DFT results

* GeS2 [Pm]: r2SCAN+rVV10 volume 22.2 Å³ per atom [experiment: GeS2 (I-42d): volume = 22.88 Å³/atom (diffraction)]
* LiFe5As4 [C2/m]: r2SCAN maximum local moment m_max 2.97 μ_B, saturation magnetization 0.98 T, absolute DOS spin polarization at EF 15 %, energy change from FM to the most stable non-FM ordering 5 meV per magnetic atom
* Mg3CdV4F16 [Cmmm]: r2SCAN+U bulk modulus 103 GPa
* AcZr2N3 [P63mc]: r2SCAN heat of formation -1.61 eV per atom
* Sc31As10S30 [P1]: r2SCAN+rVV10 volumetric mass density 3.52 g/cm^3, energy relative to competing phases 33 meV per atom, atomisation energy per atom 5.59 eV per atom, total density of states (TDOS) at EF 0.17 per eV per atom
* ZrSnO3 [P21/c], N on O's site: r2SCAN+rVV10, against HSE06's band edges (remark: with a trapped carrier that spread in a larger cell) depth of the deepest N level 0.33 eV, acceptor ionization energy ΔEA from the valence band edge 0.33 eV
* PdHf2Te4 [P3m1]: r2SCAN+rVV10 volume 28.4 Å³ per atom
* ordered AlSb0.5As0.5 [R3m]: r2SCAN electronic contribution to the dielectric constant from r2SCAN 9.36
* Cs5La12Ga18Ge10 [Pmm2]: r2SCAN+rVV10 volume 29.6 Å³ per atom
* B20 RuGe [P213]: r2SCAN volumetric mass density 10.09 g/cm^3, energy relative to competing phases 7 meV per atom, atomisation energy per atom 5.35 eV per atom
* Mg9Zn2As4Te5 [R-3m]: G0W0@r2SCAN (with r2SCAN's spin-orbit coupling added) minimum vertical band gap from one-shot GW with spin-orbit coupling 2.08 eV, theoretical G₀W₀+SOC gap difference Eg(direct) − Eg(fundamental) 0.48 eV
* CuAu7(SeO3)8 [P-1], wavelength: 1310, thickness: 1000, diameter: 30, bias: 2, gap: HSE06, bands: semilocal: AMSET (on r2SCAN's bands) electron mobility in the photodiode 1.3 cm²/(V s), hole mobility in the photodiode 2.9 cm²/(V s)
* Ag8Cd3InCmSn3Te12S4 [Pm]: r2SCAN+rVV10 volume 30.3 Å³ per atom
* MnTiO4 [P-421m], start: r²SCAN: G0W0@r2SCAN QP gap Eg from r2SCAN-based G0W0 2.12 eV, smallest same-spin direct gap from G0W0 on top of r²SCAN 2.32 eV, CBM spin splitting (G0W0, r²SCAN starting point) 0.00 eV, exchange splitting of the valence band maximum from G₀W₀ on top of r²SCAN 0.00 eV
* Bi3Ga2RhO9 [P-3]: HSE06+D3 theoretical VBM–CBM gap 2.73 eV
* NiRuSb6 [Pn-3]: r2SCAN volume 24.6 Å³ per atom
* MgCO3 [Cmcm]: r2SCAN+rVV10 heat of formation -2.22 eV per atom [experiment: MgCO3 (R-3c): formation enthalpy = -1105 kJ/mol (298 K)]
* Sc2O3 [Pna21], (112) surface: r2SCAN surface energy per unit area 1.45 J m-2
* Sc4Ru2ZnGa [P4/mmm]: r2SCAN elastic shear modulus 46 GPa, modulus of elasticity 122 GPa
* LaPtP [P-6m2]: r2SCAN bulk modulus 121 GPa
* Bi14GeTcAs8S12 [P3m1]: r2SCAN+rVV10 magnetization M 0.00 μB/atom
* LiMn3Nb8O16 [P2]: r2SCAN heat of formation -2.48 eV per atom
* AcSnGe [Imma]: r2SCAN heat of formation -0.65 eV per atom
* 2H-SiC [P63mc], interstitial H: r2SCAN, against HSE06's band edges donor ionization energy 1.37 eV, acceptor ionization energy ΔEA from the valence band edge 1.79 eV, deepest defect transition level, from the nearer of the VBM and CBM 1.37 eV, defect formation energy of interstitial hydrogen in the +1 charge state for EF at the top of the valence band 1.42 eV